## trigonal KScSe2 (P3m1, no. 156)
r2SCAN meta-GGA results
remark: doubtful
CBM effective mass: 1.06 mₑ

## HfFeRhIn (P4/nmm)
SOGGA results
density of states within about 0.4 eV of the Fermi energy: 0.417 states/eV per atom

## Ga4NP2As (Cm), -3% uniaxial strain along [001]
GGA-PBEsol results
energy relative to the unstrained structure: 7.255 meV/atom
stress along the uniaxial loading direction (positive for tension): -4.163 GPa

## monoclinic HfS2Br2 (C2/m, no. 12)
HSE06+D3 results
computed minimum vertical band gap: 2.633 eV

## triclinic CuAgP2O4 (P1, no. 1)
GGA-PBEsol results
mean atomic volume: 15 A^3/atom

## LaTaN2O (Fmmm), +3% uniaxial strain along [100], other dimensions held
HSE03 results
computed minimum vertical band gap: 1.385 eV
lab value: unstrained LaTaN2O (alloy, Imma): band gap 2.0 eV (optical measurement)

## FeSi-type CrGe, +1.5% strain along [111], no Poisson relaxation
DFT-LDA results
magnetization M: 0.4 μB per atom

## orthorhombic Cd4MgBeSe4Te2 (Pmm2, no. 25), at 3 GPa
DD-r2SCANH results
computed Eg: 2.2 eV